{"formula": "Ba2BiTaO6", "sg": "R-3", "case": "Rh substituting for Ta, 1 in 4", "xc": "vdW-DF-C09", "calculated width of the largest electronic gap close to E_F [eV]": 1.086, "calculated energy separation between the highest filled and lowest empty states [eV]": 0.000, "lab value": "Ba2BiTaO6 (R-3): band gap = 3.2 eV (film, 40 nm, optical absorption)"}
{"formula": "thallium oxide (Tl2O)", "sg": "R-3m", "case": "thallium-site mercury (HgTl) (site 2 of 2), 1 out of 16", "xc": "r2SCAN", "calculated width of the largest electronic gap close to E_F [eV]": 0.535, "calculated energy separation between the highest filled and lowest empty states [eV]": 0.000}
{"formula": "gallium aluminum arsenide (Ga3AlAs4)", "sg": "P3m1", "case": "neutral aluminum on the gallium site (AlGa) (site 3 of 6), cell size N_atoms = 48", "xc": "GW (G0W0 from r²SCAN)", "calculated width of the largest electronic gap close to E_F [eV]": 1.645, "calculated energy separation between the highest filled and lowest empty states [eV]": 1.645, "lab value": "Ga0.75Al0.25As (alloy, F-43m): band gap = 1.81 eV (film, 300 K, direct, reflectivity)"}
{"formula": "tin silicide (SnSi4)", "sg": "Imm2", "case": "tin-site indium (InSn), 1 out of 10", "xc": "HSE06", "calculated width of the largest electronic gap close to E_F [eV]": 0.211, "calculated energy separation between the highest filled and lowest empty states [eV]": 0.000}
{"formula": "Ba3NF3", "sg": "P21/m", "xc": "HSE06", "calculated width of the largest electronic gap close to E_F [eV]": 2.302, "calculated energy separation between the highest filled and lowest empty states [eV]": 2.302}
{"formula": "BiSeO3Cl", "sg": "P212121", "case": "neutral Se interstitial, 24-atom cell", "xc": "HSE06", "calculated width of the largest electronic gap close to E_F [eV]": 3.489, "calculated energy separation between the highest filled and lowest empty states [eV]": 3.489}
{"formula": "2H-WSe2", "sg": "P6_3/mmc", "case": "tungsten-site hafnium (HfW), 1 out of 8", "xc": "GFN1-xTB (tight binding)", "remark": "doubtful: it relaxed to a cell whose proportions differ from the given one's by over 8%", "calculated width of the largest electronic gap close to E_F [eV]": 0.811, "calculated energy separation between the highest filled and lowest empty states [eV]": 0.056, "lab value": "WSe2 (P63/mmc): band gap = 1.2 eV (n-type)"}
{"formula": "magnesium cadmium zinc selenide (MgCd2Zn3Se6)", "sg": "P3m1", "xc": "PBEsol0", "calculated width of the largest electronic gap close to E_F [eV]": 2.546, "calculated energy separation between the highest filled and lowest empty states [eV]": 2.546}
{"formula": "Ga8Te5S3", "sg": "P3m1", "case": "sulfur-site antimony (SbS) (site 2 of 3), 1 out of 9", "xc": "TASK", "calculated width of the largest electronic gap close to E_F [eV]": 0.983, "calculated energy separation between the highest filled and lowest empty states [eV]": 0.000}
{"formula": "scandium aluminum nitride (Sc5AlN6)", "sg": "Pmmm", "case": "neutral scandium vacancy (VSc) (site 3 of 3), cell size N_atoms = 48", "xc": "HSE12s", "remark": "doubtful: the moment doesn't fit the electron count, so bands are partly filled on this k-mesh", "calculated width of the largest electronic gap close to E_F [eV]": 1.306, "calculated energy separation between the highest filled and lowest empty states [eV]": 0.000, "cell spin magnetic moment [μ_B]": 0.750, "maximum atom-resolved spin moment [μ_B]": 0.379}
{"formula": "Y2Sc2GaN5", "sg": "R3m", "case": "Si substituting for N (next to 3 Ga and 3 Y), 1 in 15", "xc": "HSE06", "calculated width of the largest electronic gap close to E_F [eV]": 0.802, "calculated energy separation between the highest filled and lowest empty states [eV]": 0.000}
{"formula": "YScIn2N4", "sg": "C2/m", "xc": "HSE06", "calculated width of the largest electronic gap close to E_F [eV]": 2.173, "calculated energy separation between the highest filled and lowest empty states [eV]": 2.173}